CGeSn2 in P3m1; DFT-PBEsol; C13 48.43 GPa; C33 156.9 GPa; C44 31.33 GPa; Poisson's ratio from the Hill-averaged bulk and shear moduli 0.312; empirically predicted hardness HV 4.796 GPa; polycrystalline longitudinal sound velocity 4.349 km/s
As2Ru2Sr in I4/mmm; DFT-PBE; mass per unit volume 7.260 g/cm³; nearest-neighbor distance averaged over all atoms 2.626 Å; cell parameter a 4.207 Å; lattice constant c 11.36 Å; avg. NN distance at the Ru site (8 neighbors) 2.706 Å; vs experimental value: a = 4.171, c = 11.184 Å (ThCr2Si2-type tetragonal, powder XRD)
hafnium titanate in P2_1/m; DFT-PBE; mass per unit volume 7.327 g/cm³; nearest-neighbor distance averaged over all atoms 1.985 Å; cell parameter a 5.330 Å; b-axis lattice constant 3.415 Å; lattice constant c 7.442 Å; cell angle beta (conventional cell) 103.7 deg; vs experimental value: HfTiO4 (Pbcn): density 7.21 g/cm³
KYF4 in R-3m, +4.5% shear strain between [0001] and [1-100]; SevenNet-0 (machine-learned potential); strain-induced change in total energy 2.518 meV atom⁻¹; tangential stress 1.062 GPa
Al2CaS4 in Fd-3m; DFT-PBE; electron effective mass 0.52 m₀
MgO2Zn in Ima2; MACE-MPA-0 (machine-learned potential); mean atomic volume 12.3 A^3/atom
S8SnTiZr2 in C2/m; PET-MAD-S 1.6 (machine-learned potential); min. optical phonon freq. at Γ (imag. as negative) 55.18 cm-1
AuBiLi2 in Fm-3m; DFT-PBEsol; density of states within about 0.2 eV of the Fermi energy 0.293 states/eV per atom; average Fermi velocity 11.09 10⁵ m/s
BaSrZr2O6 in P4/mmm, P4/mmm order with 67% unlike pairs; CHGNet 0.3.0+D3(BJ) (machine-learned potential) (remark: doubtful: the cells may differ in a second way, such as a distortion that only some of them made, so their differences needn't come from the stated change); energy relative to the Imm2 ordering 15.94 meV atom⁻¹
Cd3Zn3TeS2Se3 in P31m; PET-OMat-S (machine-learned potential); mean atomic volume 26.4 A^3/atom
4H-silicon carbide, started as P63mc (form 1); DFT-PBE; E_form -0.27 eV atom⁻¹; vs experimental value: formation enthalpy -66.6 kJ/mol (4H)
MoO10SiV2, atomically thin sheet, +1.5% uniaxial strain in its plane, at right angles to a shortest lattice vector; DFT-PBEsol; strain-induced change in total energy 0.396 meV atom⁻¹; uniaxial stress (tension positive) 0.581 N/m
Fe2NiPt in P2/m; DFT-PBE; cell parameter a 4.467 Å; b-axis lattice constant 2.663 Å; lattice constant c 4.526 Å; mass per unit volume 11.88 g/cm³; nearest-neighbor distance averaged over all atoms 2.600 Å; cell angle beta (conventional cell) 108.4 deg
Hg2Mg2Se3Te in Pm; MACE-MPA-0 (machine-learned potential); E_form -0.69 eV atom⁻¹
Ag4ClI3 in P3m1, +3% shear strain between [1-100] and [0001]; HSE06@PBE; computed minimum vertical band gap 2.032 eV
LaMg2 in P6_3/mmc; DFT-PBEsol; mass per unit volume 3.803 g/cm³; nearest-neighbor distance averaged over all atoms 3.214 Å; cell parameter a 6.157 Å; lattice constant c 9.976 Å; avg. NN distance at the La site (16 neighbors) 3.639 Å; vs experimental value: LaMg2 (Fd-3m): density 3.677 g/cm³